Simulation summary

Q: What does DFT-r2SCAN give for α-Cs3Sb2Cl9 (P321)?
A: The calculated smallest direct gap is 2.66 eV.
In experiments on Cs3Sb2Cl9 (orthorhombic beta phase, Pnma), the optical gap is 2.86 eV (UV-vis absorption).

Q: What does B3LYP give for C15 HfCo2 (Fd-3m)?
A: The formation energy per atom is -0.17 eV atom⁻¹.
Experiment gives it a formation enthalpy of -118 kJ/mol (by direct synthesis calorimetry).

Task: estimate the DFT-HSE06 result for defect chalcopyrite mercury selenogallate (based on the r²SCAN-rVV10 crystal structure).
Answer: calculated band gap Eg 1.90 eV
Experiment gives it a band gap of 1.95 eV.

Task: estimate the revPBE result for C14 ZrAl2 (P63/mmc).
Answer: volume per atom 18.0 A^3/atom

Q: What does revTPSS give for skutterudite CoAs3 (Im-3)?
A: The bulk elastic modulus is 123 GPa.
Measurements on CoAs3 (Im-3) find a bulk modulus of 101 GPa (skutterudite).

Task: estimate the r2SCAN+D3 result for ε-Cu3Sn (Cmcm).
Answer: formation energy per atom 0.02 eV atom⁻¹
Experiment gives Cu3Sn (ε) a formation enthalpy of -31 kJ/mol, or -0.081 eV/atom (298 K).

Q: What does BEEF-vdW give for C15 ZrV2?
A: The volume per atom is 16.6 A^3/atom.
In experiments on it, the volume is 17.23 Å³/atom (diffraction).

Task: estimate the DFT-r2SCAN result for lacunar spinel GaV4S8 (F-43m).
Answer: bulk elastic modulus 81 GPa
In experiments on it, the bulk modulus is 116.3 GPa (single crystal, 295 K, single-crystal synchrotron X-ray diffraction in a diamond anvil cell).

Task: estimate the revPBE result for gadolinium orthoaluminate perovskite.
Answer: bulk elastic modulus 174 GPa
In the lab, it shows a bulk modulus of 191 GPa (orthorhombic perovskite, single crystal, single-crystal XRD).

Task: estimate the DFT-HSE06 result for CsCeCdSe3 (Cmcm).
Answer: calculated band gap Eg 3.08 eV
Measurements on it find a band gap of 2.4 eV (orthorhombic).

Q: What does r2SCAN+D3 give for CeMoO4Cl (Pc) (remark: D3 may have made this false)?
A: The volume per atom is 15.5 A^3/atom.
As measured, it has a volume of 15.71 Å³/atom (297 K, diffraction).

Task: estimate the PBEsol, at 300 K with vibrations, on the crystal relaxed again in that result for tephroite (dimanganese silicate).
Answer: volume per atom 11.4 A^3/atom
Experiment gives Mn2SiO4 (Pnma) a volume of 11.61 Å³/atom (diffraction).

Q: What does DFT-HSE06 give for chalcopyrite CdSnP2 (I-42d) (on the r2SCAN+rVV10 structure) (remark: on the structure from r²SCAN+rVV10)?
A: The clamped-ion dielectric permittivity ε(∞) is 9.74.
Experimentally, CdSnP2 (I-42d) has an electronic permittivity of 10 (chalcopyrite).

Task: estimate the r2SCAN+D3 result for rock-salt lead monoselenide (Fm-3m) (remark: without LO-TO splitting).
Answer: highest Γ-point phonon frequency 42 cm^-1
Measurements on it find a zone-centre TO phonon of 44 cm⁻¹ (300 K).

Task: estimate the r2SCAN+D4 result for potassium monoferrite (KFeO2) (Pbca).
Answer: spin magnetic moment of Fe 3.49 Bohr magnetons
In experiments on it, the ordered moment is 3.91 μB (for Fe, neutron powder diffraction).

Task: estimate the DFT-r2SCAN result for L12 Fe3Pt (Pm-3m).
Answer: volume per atom 13.2 A^3/atom
When Fe3Pt (Pm-3m) is measured, the volume is 14.49 Å³/atom (diffraction).

Q: What does DFT-HSE06 give for rhombohedral indium(II) selenide?
A: The calculated smallest direct gap is 1.55 eV.
As measured, it has a smallest direct gap of 1.35 eV (rhombohedral).

Q: What does G0W0@r2SCAN, plus r2SCAN's shift by spin-orbit coupling give for thallium bismuth disulfide (TlBiS2) (R-3m) (based on the r²SCAN-rVV10 crystal structure)?
A: The calculated smallest direct gap is 0.40 eV.
In the lab, TlBiS2 (R-3m) shows a band gap of 0.4 eV.

Task: estimate the vdW-DF3-opt2 result for zinc-blende copper monobromide (remark: without LO-TO splitting).
Answer: highest Γ-point phonon frequency 133 cm^-1
In the lab, it shows a highest zone-centre phonon of 135 cm⁻¹ (77 K, inelastic neutron scattering).

Task: estimate the vdW-DF2 result for Ni2HfGa (Fm-3m).
Answer: formation energy per atom -0.44 eV atom⁻¹

Q: What does LC-ωPBE give for rutile tin(IV) oxide (r2SCAN-optimized structure)?
A: The calculated band gap Eg is 8.45 eV.
When it is measured, the band gap is 3.5 eV (n-type electrode).

Task: estimate the DFT-PBE result for magnesiochromite (magnesium chromite).
Answer: spin magnetic moment of Cr 2.35 Bohr magnetons
As measured, it has an ordered moment of 2.63 μB (for Cr, 4.2 K).

Task: estimate the vdW-DF-cx result for spinel cobalt(II) chromite.
Answer: formation energy per atom -1.72 eV atom⁻¹
As measured, it has a formation enthalpy of -1430 kJ/mol (298 K, thermochemical tables).

Task: estimate the rVV10 result for Gd4GaSbS9 (Aea2).
Answer: volume per atom 22.9 A^3/atom
In the lab, Gd4GaSbS9 (Aea2) shows a volume of 22.16 Å³/atom (293 K, diffraction).

Q: What does DFT (LDA) give for Ba(IO3)2·H2O (C2/c)?
A: The volume per atom is 13.6 A^3/atom.
When Ba(IO3)2·H2O (C2/c) is measured, the volume is 14.91 Å³/atom (diffraction).

Task: estimate the optB88-vdW result for orthophosphoric acid (H3PO4) (P21/c).
Answer: cell length a 5.734 Å, lattice constant b 4.793 Å, length of lattice vector c 11.456 Å and β 94.82 °

Task: estimate the G0W0@HSE06 result for wolframite nickel tungsten oxide (at the r2SCAN+U geometry).
Answer: calculated smallest direct gap 4.68 eV
In experiments on NiWO4 (P2/c), the smallest direct gap is 3.0 eV (nanostructure, UV-Vis-NIR absorbance).

Q: What does DFT-r2SCAN give for scheelite-type calcium molybdenum oxide (I41/a) (using r2SCAN+D4 cell and atomic positions)?
A: The clamped-ion dielectric permittivity ε(∞) is 3.78.

Task: estimate the SCAN result for pentasilver orthoperiodate (Ag5IO6) (R-3c).
Answer: formation energy per atom -0.27 eV atom⁻¹

Task: estimate the OFR2 result for chalcopyrite cadmium silicon diphosphide.
Answer: calculated smallest direct gap 1.42 eV
In experiments on it, the smallest direct gap is 2.71 eV (300 K, reflectance spectra).

Q: What does SCAN give for CuV2S4 (Fd-3m)?
A: The formation energy per atom is -0.99 eV atom⁻¹.

Q: What does r2SCAN+D4 give for monazite samarium(III) phosphate?
A: The cell length a is 6.334 Å, the lattice constant b is 6.878 Å, the length of lattice vector c is 8.030 Å and the β is 126.17 °.
In experiments on it, b = 6.89 Å (powder X-ray diffraction, on the paper's own axes).